Simulation summary

r2SCAN+rVV10 run on Sn₂ZrS₄Te₂ (P3m1, No. 156) finished: mean density of states in a window of roughly ±0.2 eV centred on EF = 0.176 states/eV per atom, GH = 17.42 GPa, Young's modulus (Voigt–Reuss–Hill average) = 44.22 GPa, elastic stiffness c11 = 100.1 GPa, elastic stiffness c12 = 33.38 GPa, elastic stiffness c13 = 11.75 GPa
BEEF-vdW run on BiSbV2O8 (P2), +4.5% biaxial strain in the (100) plane finished: calculated direct band gap = 2.420 eV
SevenNet-0 (machine-learned potential) run on Tl₂SiSe₃ (P1̄, No. 2), ε_biax = -2.4% in the (001) plane finished: lowest optical phonon frequency at Γ (imaginary shown as negative) = 15.71 cm^-1
r²SCAN run on ScHfSbO₆ (P312, No. 149) finished: formation energy = -2.86 eV atom⁻¹
r²SCAN run on NiCu₂In₄ intermetallic (R3̄m, No. 166), ε_biax = +1% in the (0001) plane finished: mean density of states in a window of roughly ±0.2 eV centred on EF = 0.420 states/eV per atom, elastic strain energy = 0.998 meV/atom, mean in-plane normal stress in the tension-positive convention = 0.921 GPa
r²SCAN run on ε-FeSi finished: mean atomic volume = 10.7 Å3/atom
PET-OMat-S (machine-learned potential) run on Ag2BC2 (I4/mmm) finished: GH = 19.92 GPa, Young's modulus (Voigt–Reuss–Hill average) = 55.25 GPa, elastic stiffness c11 = 184.2 GPa, elastic stiffness c12 = 138.2 GPa, elastic stiffness c13 = 51.98 GPa, elastic stiffness c33 = 62.45 GPa
r²SCAN run on WNi₃ intermetallic (P6₃/mmc, No. 194), in the unit cell of WIr₃ finished: phonon-induced electrical resistivity parallel to the basal plane at 300 K = 61.58 micro-ohm cm, c-axis electron-phonon resistivity at 300 K = 137.9 micro-ohm cm, electron-phonon coupling constant λ = 0.570, electron MFP at 300 K = 2.577 nm
HSE12 run on NaAg2AuS2 (C2/m) finished: mean atomic volume = 28.1 Å3/atom
GGA-PBEsol run on barium magnesium phosphide (BaMg₂P₂) (Fddd, No. 70) (remark: without LO-TO splitting) finished: highest-frequency Γ mode without LO–TO splitting = 382 cm^-1
PET-OMat-S (machine-learned potential) run on zinc nickel silicide (Zn₂Ni₃Si) (R3̄m, No. 166) finished: GH = 67.76 GPa, Young's modulus (Voigt–Reuss–Hill average) = 176.6 GPa, elastic stiffness c11 = 230.3 GPa, elastic stiffness c12 = 102.2 GPa, elastic stiffness c13 = 99.05 GPa, elastic stiffness c33 = 291.6 GPa
HSE run on MgY₂Rh₂ intermetallic (Immm, No. 71), external pressure of 1.5 GPa finished: lowest optical phonon frequency at Γ (imaginary shown as negative) = 99.73 cm^-1
SevenNet-0 (machine-learned potential) run on MnRh2 (C2/m) (remark: not the ground state) finished: mean atomic volume = 13.8 Å3/atom
HSE run on titanium indium nitride (Ti₆In₂N) (Fm3̄m, No. 225) (remark: without LO-TO splitting) finished: highest-frequency Γ mode without LO–TO splitting = 500 cm^-1
r2SCAN+rVV10 run on hafnium selenide (HfSe₂) (R3̄m, No. 166) (remark: without LO-TO splitting) finished: highest-frequency Γ mode without LO–TO splitting = 221 cm^-1
PET-OMAD-S (machine-learned potential) run on La₂Ge₂S (R3̄m, No. 166) (remark: without LO-TO splitting) finished: highest-frequency Γ mode without LO–TO splitting = 213 cm^-1
DFT-LDA run on rutile GeO₂ (P4₂/mnm, No. 136) finished: lowest optical phonon frequency at Γ (imaginary shown as negative) = 150.4 cm^-1, average ε∞ = 4.318, orientationally averaged refractive index in the long-wavelength limit = 2.078, ne − no = 0.077; vs experiment: electronic permittivity 4.1 (in the basal plane), refractive index 2.05 (tetragonal, rutile); GeO2 (hexagonal, P3121): size of the birefringence 0.04
GGA-PBEsol run on B₅N₃PAs (Imm2, No. 44) finished: mean atomic volume = 8.2 Å3/atom
r2SCAN+SOC run on hexagonal Ga2S3 (P61), -1% biaxial strain in the (0001) plane finished: calculated bandgap = 2.32 eV; vs experiment: unstrained Ga2S3 (Cc): band gap 3.4 eV
HSE run on A15 Ta₃Sn, uniaxial [111] strain of -1.5% finished: calculated bandgap = 0.00 eV; vs experiment: unstrained Ta3Sn (A15, Pm-3n): band gap 0 eV (a metal, no gap)
r2SCAN-L run on ordered In₀.₄Al₀.₆As₀.₈Sb₀.₂ (Cm, No. 8), in the unit cell of In₂Al₃P₄Sb finished: calculated bandgap = 1.41 eV
GGA-PBEsol run on ordered Rb₀.₅Li₀.₅O₃ (C2/m, No. 12) finished: formation energy = -0.57 eV atom⁻¹
DFT-LDA run on CdIn2SiN4 (I-42m), at 15 GPa finished: lowest optical phonon frequency at Γ (imaginary shown as negative) = 116.0 cm^-1
PET-OMAD-S (machine-learned potential) run on Zr2TiRh9 (P-3m1) finished: elastic stiffness c44 = 97.50 GPa, VRH Poisson's ratio = 0.283, speed of sound (longitudinal, polycrystalline) = 5.764 km/s, polycrystalline shear wave velocity = 3.172 km/s, Debye temperature (elastic) = 431.9 K
DFT-LDA run on tin platinum selenide (Sn₂PtSe₆) (P3̄1m, No. 162), +1.5% biaxial strain in (0001), no Poisson relaxation finished: elastic strain energy = 5.087 meV/atom, mean in-plane normal stress in the tension-positive convention = 2.252 GPa
optB88-vdW run on LaIn₂Al intermetallic (P4/mmm, No. 123) finished: formation energy = -0.42 eV atom⁻¹
rSCAN run on KIrTe2 (P-3m1) finished: calculated direct band gap = 1.345 eV
DD-RSH-CAM run on Sb2O3 (P21/c), -3.6% biaxial strain in the (010) plane finished: calculated direct band gap = 4.037 eV; vs experiment: unstrained Sb2O3 (orthorhombic, Pccn): optical gap 3.3 eV
SevenNet-l3i5 (machine-learned potential) run on AuGaS2 (I-42m) finished: formation energy = -0.40 eV atom⁻¹
HSE run on ordered In₀.₅Al₀.₅As₀.₂₅P₀.₇₅ (P3m1, No. 156) finished: calculated direct band gap = 1.689 eV
r²SCAN run on Hf3TaCN3 (Pm-3m) finished: bulk modulus K = 295 GPa
HSE run on barium magnesium silver silicide (BaMgAg₂Si) (I4̄m2, No. 119) finished: lowest optical phonon frequency at Γ (imaginary shown as negative) = 56.00 cm^-1